Computed values

* Sb4S3SeTe2, sheet: DFT-LDA (remark: doubtful) electron affinity χ 4.80 eV
* wurtzite gallium nitride (space group P63mc, No. 186), biaxially strained by +2.4% in the (11-20) plane: r²SCAN E(ε) − E(0) 16.32 meV/atom, average in-plane stress (tensile positive) 9.386 GPa
* BaPbTi2O6 (space group Amm2, No. 38): SCAN (remark: doubtful) m_h* (harmonic average over directions) 1.352 m_e
* O3-NaCoO2 (space group R-3m), -3% uniaxial strain along [0001]: GGA-PBEsol E(ε) − E(0) 5.564 meV/atom, uniaxial stress (tension positive) -6.106 GPa
* ordered InSb0.25As0.75 (space group P-43m, No. 215): GGA-PBE formation enthalpy -0.20 eV per atom
* Ge3Si5 (space group Amm2), -2.4% uniaxial strain along [010], other dimensions held: SevenNet-l3i5 (machine-learned potential) E(ε) − E(0) 5.687 meV/atom, uniaxial stress (tension positive) -3.565 GPa
* MgSnN2 (magnesium tin nitride) (space group P3m1, No. 156), at 8 GPa: GGA-PBEsol unit-cell parameter a 3.361 angstrom, cell length c 5.417 angstrom, ρ 5.358 g/cm³, average distance from each atom to its closest neighbor 2.013 angstrom, shortest Mg–neighbor distance in the first coordination shell 2.021 angstrom, maximum first-shell Mg–neighbour separation r_max 2.079 angstrom
* Ta5NbN6 (space group R3), at 6 GPa: PET-OMAD-S (machine-learned potential) V/N 12.5 Å³ per atom
* TiTaSiGe (space group Pmmm, No. 47), biaxially strained by -1% in the (001) plane: MACE-MPA-0 (machine-learned potential) E(ε) − E(0) 1.638 meV/atom, average in-plane stress (tensile positive) -1.685 GPa
* PtGeNi2Si4 (space group Pm, No. 6), lattice parameters set to PtPdNi2Si4 values: GGA-PBE average distance from each atom to its closest neighbor 2.343 angstrom, average distance from the Ge site to its 10 nearest neighbors 2.691 angstrom
* β-indium monoselenide: PET-OMat-S+D3(BJ) (machine-learned potential) bulk modulus 28 GPa [measured: InSe (γ, R3m): bulk modulus 24 GPa (single crystal, single-crystal XRD)]
* CdZn4S5 (space group R3m), +2% uniaxial strain along [0001]: GGA-PBEsol average electron effective mass 0.16 m_e
* ordered W0.5Mo0.5S2 (space group R3m, No. 160), biaxially strained by +2.4% in the (0001) plane: PBE+D3(BJ) V/N 17.9 Å³ per atom
* ordered Ta0.8Nb0.2C (space group I4/mmm, No. 139): DFT-LDA calculated VBM–CBM gap 0.00 eV
* AgCu2Sn (space group P4/mmm): PBEsol+D3 N(E) within ~0.2 eV of E_F 0.306 states/eV per atom, average Fermi velocity 10.80 10⁵ m/s
* hexagonal ditantalum nitride (space group P-31m, No. 162): GGA-PBEsol formation enthalpy -1.07 eV per atom [measured: formation enthalpy -270.7 kJ/mol (298.15 K, combustion bomb calorimetry)]
* PdNi3SiGe3 (space group Pm, No. 6), [001]–[010] shear strain: +2.25%: GGA-PBEsol N(E) within ~0.2 eV of E_F 0.308 states/eV per atom, E(ε) − E(0) 1.678 meV/atom, shear stress 1.778 GPa
* MgPb (space group Pmma), +1% uniaxial strain along [010]: EAM (force field) (remark: doubtful: it relaxed to a cell whose proportions differ from the given one's by over 8%) V/N 25.7 Å³ per atom
* Hf2ZrTiO8 (space group Cmm2, No. 35): PW91 m_h* (harmonic average over directions) 2.172 m_e
* RhCuAl3 (space group P-3m1): GGA-PBE V/N 15.4 Å³ per atom
* CeLaCo2Si2 (space group P4mm, No. 99): DFT-LDA maximum spin magnetic moment on a single atom 0.000 μB
* CdCl2 (space group R-3m), +1.5% uniaxial strain along [1-100]: DFT-LDA lowest q = 0 optical phonon frequency ν_opt (minus sign if imaginary) 143.1 cm⁻¹
* bcc iron (space group Im-3m, No. 229): DFT-LDA total magnetic moment per atom 2.11 Bohr magnetons per atom [measured: saturation moment per atom 2.2 μB (bulk)]
* mitrofanovite Pt3Te4 (space group R-3m, No. 166), biaxially strained by +1.6% in the (0001) plane: PBE+D3(BJ) unit-cell parameter a 4.069 angstrom, cell length c 34.19 angstrom, ρ 11.13 g/cm³, average distance from each atom to its closest neighbor 2.665 angstrom, shortest Te–neighbor distance in the first coordination shell 2.633 angstrom, maximum first-shell Te–neighbour separation r_max 2.708 angstrom [measured: unstrained Pt3Te4 (trigonal layered mitrofanovite, R-3m): a = 3.99, c = 35.4 Å (single crystal, hexagonal setting, synchrotron X-ray diffraction)]
* Hg4Te2SeS (space group Cm, No. 8): r²SCAN average electron effective mass 0.48 m_e
* TiHf2NbO8 (space group P2), +1.5% uniaxial strain along [010]: GGA-PBEsol maximum spin magnetic moment on a single atom 0.420 μB, E(ε) − E(0) 0.839 meV/atom, uniaxial stress (tension positive) 1.721 GPa
* Nb3CN2 (space group P-6m2, No. 187), biaxially strained by -3% in the (0001) plane: PET-OMat-S (machine-learned potential) V/N 10.8 Å³ per atom
* CaMgSi (calcium magnesium silicide) (space group Pnma, No. 62), uniaxially strained by +2.4% along [001]: PET-OMat-S+D3(BJ) (machine-learned potential) (remark: without LO-TO splitting) highest optical phonon frequency at Γ 299 cm⁻¹
* Mn2SSe (space group P4mm), +1.5% biaxial strain in the (001) plane: HSE maximum spin magnetic moment on a single atom 4.079 μB
* InBAl2Sb4 (space group Pm, No. 6): DFT-LDA d_avg (Sb site to first-shell neighbours) 2.541 angstrom
* Ti2AlC (space group P63/mmc, No. 194), lattice parameters set to V2AlC values: BLYP N(E) within ~0.2 eV of E_F 0.381 states/eV per atom
* In3AlB2N6 (space group Cm, No. 8), at 2.5 GPa: PBEsol0 calculated VBM–CBM gap 2.46 eV